First-principles data

compound; symmetry; system; method; remark; result; experiment
wolframite-type ScNbO4; P2/c; Ag substituting for Nb, 1 in 4; DFT-HSE06; -; "lattice parameter a 4.788 Å; b lattice parameter 5.641 Å; unit cell dimension c 5.118 Å; mean dopant-site bond length (CN = 6) 1.987 Å; change in average atomic volume -0.393 %"; -
B5N2P2As; I-4m2; Se substituting for P, 10% Se; GFN1-xTB (tight binding); doubtful; computed largest spacing between adjacent energy levels near the Fermi level 1.255 eV; -
CuAgCdGeTe4; C2; -; ωB97X; doubtful: it includes the strain energy of another functional's geometry; ΔE_mix vs. I-42m Cu2CdGeTe4 and I-42m Ag2CdGeTe4 0.996 meV per atom; -
rhombohedral ordered PbS0.6Te0.4; R-3m; -; DFT-PBEsol; -; lowest Γ-point phonon frequency excluding acoustic modes (imaginary reported as negative) 27.61 cm^-1; -
tetragonal Sc2CoIn(110) surface; P4/mmm; 8.9 Å slab; DFT-PBEsol; -; computed band-gap energy 0.00 eV; -
orthorhombic LaLuAl2O6; Imm2; neutral La vacancy, pure-element reservoirs, 40-atom supercell; DFT-r2SCAN; -; defect formation energy 13.86 eV; -
tetragonal YScRhPt; P4mm; neutral Sc vacancy, pure-element reservoirs, 32-atom supercell; DFT-PBEsol; -; defect formation energy 3.38 eV; -
In3Ga4P3As4; R3m; neutral In vacancy (next to 4 P), 42-atom cell, from the pure elements; PET-OMat-S (machine-learned potential); -; defect formation energy 3.70 eV; -
monoclinic GaAl7N7As; Pm; In substitutional on Al (site 1 of 7), 1 in every 14 substituted; DFT-r2SCAN; -; computed gap between the highest occupied and lowest unoccupied levels 0.000 eV; -
orthorhombic Fe7NiB4; Amm2; neutral B vacancy, calculated in a cell of 36 atoms; r²SCAN+rVV10; -; "DOS within ~0.4 eV of EF 0.494 states/eV per atom; spin polarization near the Fermi level -41.93 %; net spin magnetisation per cell 51.27 μB; maximum local spin moment 2.831 μB"; -
rhombohedral Mg2Cr3GaS8; R-3m; neutral Mg-on-Cr antisite defect, pure-element reservoirs, 28-atom supercell; r²SCAN+rVV10; "not the ground state; doubtful: it includes the strain energy of another functional's geometry"; defect formation energy 0.56 eV; -
monoclinic LaRuSn(001) surface; C2/m; 19.9 Å slab; DFT-HSE06; -; WF 2.80 eV; -
hexagonal BaSi4O9; P-6c2; Sb substitutional on Si (6-fold site), 1 in every 8 substituted; LAK; -; "net spin magnetisation per cell 1 μB; maximum local spin moment 0.318 μB"; -
rhombohedral Hf2CSb; R-3m; B substitutional on C, 1 in every 7 substituted; DFT-r2SCAN; -; "lattice parameter a 3.442 Å; unit cell dimension c 20.75 Å; mean dopant-site bond length (CN = 6) 2.340 Å; change in average atomic volume 0.797 %"; -
rhombohedral MoWO3; R3c; -; DFT-PBEsol; -; average volume per atom 10.4 Å³/atom; -
Heusler TiCo2Al; Fm-3m; -; HLE17; doubtful; "DOS within ~0.4 eV of EF 0.406 states/eV per atom; maximum local spin moment 0.948 μB"; ordered moment = 0.35 μB (for Co)